Calculated properties

1. Ge₃SeS₂ in Pnma: HSE06 calculated least direct gap 1.59 eV
2. Ca₂Cd₂As₂Te in R3̄m: HSE06+D3 energy of formation -1.05 eV per atom
3. Pr₂Ni₁₅ in R3̄m: r2SCAN (remark: 4f moments left out) largest atomic moment 0.66 μB, magnetisation 0.37 T, size of the spin polarisation at Fermi level 65 %, lead of parallel spins over the best other order 13 meV per magnetic atom
4. ZnGa₂SnN₄ in Pmn2₁: DD-r²SCANH with spin-orbit coupling calculated band gap 2.39 eV
5. Ca₃Ag₈PbV₁₆O₄₈ in P422, (101) surface plane: r2SCAN surface energy 0.57 J/m²
6. WO2 in Pbcn, (111) surface: r²SCAN+U surface energy 1.46 J/m²
7. CsRa₃TaO₆ in R3̄c: HSE06 calculated least direct gap 4.25 eV
8. mazorite (tribasic barium phosphate), (0001) surface plane: r2SCAN surface energy 0.43 J/m²
9. Sc₂MoSi₂ in C2/m: r2SCAN density 4.49 g/cm³, energy above competing phases 83 meV/atom, cohesive energy 5.28 eV/atom, states at Fermi level 0.30 per eV per atom
10. CoPdSn₂Te₂ in P2₁/c: LDA energy of formation -0.36 eV per atom
11. Ga5Al3GeO14 in C2/m: r2SCAN net moment 0.00 μB per atom
12. CaMg₁₅Ge₁₆AsN₃₁ in P1: r2SCAN density 4.44 g/cm³, energy above competing phases 59 meV/atom, cohesive energy 4.44 eV/atom
13. FrRu₂P₂ in I4/mmm: r2SCAN bulk modulus 59 GPa
14. Hf₅Re₂₄ in I4̄3m: r2SCAN volume 15.8 Å³ per atom
15. BaNb2O6 in P-3c1: HSE06 volume 15.6 Å³ per atom [measured: BaNb2O6 (P21/c): volume 13.86 Å³/atom (diffraction)]
16. BaAu2SnSe4 in I222, (001) surface: r2SCAN surface energy 0.27 J/m²